Formula & Space group & System & Method & Remark & Volume [Å3/atom] & experiment \\
\hline
HfSiO$_{4}$ & No. 141 & under 15 GPa & PET-OMAD-S (machine-learned potential) & - & 10.1 & HfSiO4 (I41/amd) at ambient pressure: volume = 10.73 Å³/atom (diffraction) \\
Al4BP5 & R3m & - & DFT (LDA) & - & 18.3 & - \\
Ag2HgSiTeSe3 & Pmn21 & - & DFT-PBEsol & - & 26.2 & - \\
Ca$_{2}$TlIO$_{6}$ & No. 146 & - & AM05 & - & 15.8 & - \\
Mn$_{2}$ReFeB$_{4}$ & No. 6 & - & DFT-PBEsol & - & 8.5 & - \\
PtSeTe & No. 164 & - & HSE06+D3(BJ) & - & 20.9 & - \\
half-Heusler VCoGe & - & - & PET-OMat-S (machine-learned potential) & - & 14.0 & - \\
AgIn$_{4}$Sb & No. 12 & - & DFT-PBEsol & - & 24.1 & - \\
In$_{2}$SnS & No. 122 & ε_[110] = +0.75%, uniaxial & PET-OMat-S (machine-learned potential) & - & 32.4 & - \\
Pd4Te3Se5 & P3m1 & - & PET-OMAD-S (machine-learned potential) & - & 20.8 & - \\
CaRhNiSi$_{2}$ & No. 119 & ε_[110] = +2.4%, uniaxial & DFT-PBEsol & - & 15.7 & - \\
CoGaS & No. 31 & - & DFT-HSE06 & - & 14.1 & - \\
Co2ZnSn & Fm-3m & +2.4% biaxial strain in the (110) plane & DFT-PBEsol & - & 13.3 & - \\
HfTaIn$_{4}$ & No. 123 & (001) in-plane biaxial strain of -2% & DFT-PBEsol & - & 21.1 & - \\
Sc2ZrMg & Pmmm & - & PET-OMat-S (machine-learned potential) & - & 23.7 & - \\
Pb$_{2}$MgSnSe$_{4}$ & No. 10 & - & DFT-PBEsol & - & 25.9 & - \\
Mn$_{3}$N & No. 182 & - & DFT-HSE06 & not the ground state; doubtful & 14.1 & - \\
CdAlSbS & No. 160 & - & DFT-PBEsol & - & 26.9 & - \\
Mg5O2Te3 & I-4m2 & - & rMS-RPBEl & - & 23.3 & - \\
NbMoW$_{10}$ & No. 2 & - & PET-MAD-S 1.6 (machine-learned potential) & - & 16.1 & - \\
Cd$_{3}$S$_{2}$Se & No. 15 & - & DFT-r2SCAN & - & 21.2 & - \\
Rh$_{2}$CuSn & No. 139 & - & DFT-r2SCAN & - & 14.6 & Rh2CuSn (Fm-3m): volume = 14.51 Å³/atom (diffraction) \\
monoclinic Ba$_{2}$BiSbO$_{6}$ & - & ε_[100] = +2%, uniaxial & rVV10 & - & 16.4 & unstrained Ba2BiSbO6 (C2/m): volume = 15.54 Å³/atom (diffraction) \\
Hf$_{2}$Ni$_{2}$Sn & No. 65 & - & DFT-r2SCAN & - & 17.2 & - \\